formula; space group; system; theory; result; measured
Al1 Ga1 N2; P3m1; -; DFT (PBEsol); "theoretical density 4.739 g cm⁻³; avg. NN distance r_NN 1.909 angstrom; a-axis length 3.147 angstrom; lattice parameter c 5.096 angstrom; mean distance between the aluminum site and the 4 closest atoms 1.904 angstrom"; -
Au3 Pd1; P6̄m2; -; DFT (PBEsol); "theoretical density 17.66 g cm⁻³; avg. NN distance r_NN 2.823 angstrom; a-axis length 2.824 angstrom; lattice parameter c 9.494 angstrom"; -
DyY; R-3m; -; DFT-LDA; "theoretical density 7.312 g cm⁻³; avg. NN distance r_NN 3.426 angstrom; a-axis length 3.426 angstrom; lattice parameter c 16.86 angstrom; d_min(Y–any atom) 3.426 angstrom"; -
Be1 O2 Sn1; I4̄2d; -; DFT (PBEsol); "theoretical density 5.861 g cm⁻³; avg. NN distance r_NN 1.861 angstrom; a-axis length 5.058 angstrom; lattice parameter c 7.076 angstrom; mean distance between the tin site and the 4 closest atoms 2.457 angstrom"; -
Cs1 I5 Pb2; I4/mcm; -; DFT-LDA; "theoretical density 6.604 g cm⁻³; avg. NN distance r_NN 3.237 angstrom; a-axis length 8.804 angstrom; lattice parameter c 15.33 angstrom; mean radius of the first coordination shell around the iodine site 3.222 angstrom"; -
La2RuTiO6; Fm-3m; -; DFT-LDA; "theoretical density 7.439 g cm⁻³; avg. NN distance r_NN 2.079 angstrom; a-axis length 7.757 angstrom; mean distance between the titanium site and the 6 closest atoms 1.905 angstrom"; -
rutile NbO₂; -; -; DFT (PBEsol); "theoretical density 5.940 g cm⁻³; avg. NN distance r_NN 2.011 angstrom; a-axis length 4.920 angstrom; lattice parameter c 2.885 angstrom; mean distance between the niobium site and the 6 closest atoms 2.042 angstrom"; density = 5.9 g/cm³ (rutile type), a = 4.84, c = 2.99 Å (rutile type, powder)
Hf4Co7Ge6; Im-3m; -1.5% biaxial strain in the (110) plane; DFT (PBE); "theoretical density 11.00 g cm⁻³; avg. NN distance r_NN 2.481 angstrom; smallest first-neighbour distance of germanium 2.394 angstrom; maximum first-shell bond length around germanium 2.481 angstrom"; -
Ga3 O12 Sc3 W1; R3; -; DFT (PBE); "theoretical density 5.641 g cm⁻³; avg. NN distance r_NN 1.945 angstrom; a-axis length 9.264 angstrom; lattice parameter c 8.553 angstrom; mean distance between the scandium site and the 7 closest atoms 2.200 angstrom"; -
PbBaZr2O6; P4/mmm; -; DFT (PBEsol); "theoretical density 7.148 g cm⁻³; avg. NN distance r_NN 2.256 angstrom; a-axis length 5.892 angstrom; lattice parameter c 4.169 angstrom; mean distance between the barium site and the 12 closest atoms 2.945 angstrom"; -
MoFe2B4; Immm; -; DFT (PBE); "theoretical density 7.173 g cm⁻³; avg. NN distance r_NN 1.945 angstrom; a-axis length 2.984 angstrom; lattice parameter b 3.092 angstrom; lattice parameter c 12.59 angstrom; mean distance between the iron site and the 7 closest atoms 2.137 angstrom"; a = 2.984, b = 3.128, c = 12.7 Å (diffraction, on the paper's own axes)
zinc-blende ZnS; -; -; DFT (PBE); "theoretical density 4.004 g cm⁻³; avg. NN distance r_NN 2.359 angstrom; a-axis length 5.447 angstrom; mean distance between the zinc site and the 4 closest atoms 2.359 angstrom"; density = 4.09 g/cm³ (α, cubic, 293 K), a = 5.406 Å (zincblende)